Within PET-OMAD-S (machine-learned potential), Li6SiMoO8 (Pm) (+3% biaxial strain in the (001) plane) is found to have a volume per atom of 11 A^3/atom. Within LDA, AsTe (Fm-3m, No. 225) (under biaxial strain of -0.5% in the (111) plane) is found to have a volume per atom of 25 A^3/atom. Within r2SCAN, ZrCuSiAs (P4/nmm, No. 129) (under biaxial strain of -2% in the (001) plane) is found to have a volume per atom of 16 A^3/atom. WN (tungsten mononitride) (P6_3mc, No. 186) was studied in r2SCAN, where its volume per atom equals 12 A^3/atom. In experiments on WN (P-6m2), the volume is 10.23 Å³/atom (diffraction). Within rev-vdW-DF2, ordered GeS0.5Se0.25Te0.25 (Pm, No. 6) is found to have a volume per atom of 24 A^3/atom. Ca2Mg4AsBi3 (Cm) was studied in PBE, where its volume per atom equals 29 A^3/atom. LaGa2 (P6/mmm, No. 191) (under biaxial strain of -0.75% in the (0001) plane) was studied in PBEsol, where its volume per atom equals 23 A^3/atom. Experimentally, unstrained LaGa2 (P6/mmm) has a volume of 23.71 Å³/atom (diffraction). Within LDA, ZrO2 (zirconium(IV) oxide) (P4_2/nmc, No. 137) is found to have a volume per atom of 11 A^3/atom. Experimentally, ZrO2 (P42/nmc) has a volume of 11.13 Å³/atom (diffraction). CuSn4 (Ccce) was studied in PBE, where its volume per atom equals 25 A^3/atom. Within PBE+D3(BJ), CdCl2 (cadmium dichloride) (R-3m, No. 166) is found to have a volume per atom of 25 A^3/atom. Experiment gives it a volume of 24.94 Å³/atom (diffraction). 15R-carborundum (uniaxial strain ∥ [0001]: +1%) was studied in PBEsol, where its volume per atom equals 10 A^3/atom. When unstrained SiC (P3m1) is measured, the volume is 10.34 Å³/atom (diffraction). YInGa2O6 (R3) was studied in PBE, where its volume per atom equals 12 A^3/atom. rock-salt vanadium(IV) carbide was studied in PBE, where its volume per atom equals 9 A^3/atom. In the lab, it shows a volume of 9.14 Å³/atom (diffraction). Within Tersoff (force field), zinc-blende ZnO (uniaxial strain ∥ [111]: +1.5%) is found to have a volume per atom of 12 A^3/atom. As measured, unstrained ZnO (P63mc) has a volume of 11.90 Å³/atom (293 K, diffraction). TiTaRu2 (P4/mmm, No. 123) was studied in r2SCAN, where its volume per atom equals 15 A^3/atom. Within PBEsol, Hg2Mg4Se5Te (P3m1, No. 156) is found to have a volume per atom of 28 A^3/atom. Within LDA, NaZnHCl2 (Pmmm) (at 5 GPa) is found to have a volume per atom of 15 A^3/atom. Within LDA, Zn2Ge3Cu3O8 (P4mm, No. 99) (remark: doubtful: it relaxed to a cell whose proportions differ from the given one's by over 8%) is found to have a volume per atom of 12 A^3/atom. HfGe3O8 (C2/m, No. 12) was studied in PET-OMAD-S+D3(BJ) (machine-learned potential), where its volume per atom equals 10 A^3/atom. Within rev-vdW-DF2, AlBN2 (Cm) (at 4 GPa) is found to have a volume per atom of 10 A^3/atom. Within PBE, Ba2TiSnO6 (Pmm2, No. 25) (under biaxial strain of +0.75% in the (001) plane) is found to have a volume per atom of 14 A^3/atom. Within PBE, RhPt (R-3m, No. 166) (under biaxial strain of +0.8% in the (0001) plane) is found to have a volume per atom of 15 A^3/atom. Within PET-OMat-S (machine-learned potential), β-LiPb (Pm-3m, No. 221) is found to have a volume per atom of 23 A^3/atom. When it is measured, the volume is 21.84 Å³/atom (diffraction). ordered MoS1.5Te0.5 (P-6m2, No. 187) (ordered P3m1 structure with 12% unlike-atom pairs) was studied in rev-vdW-DF2, where its volume per atom equals 20 A^3/atom.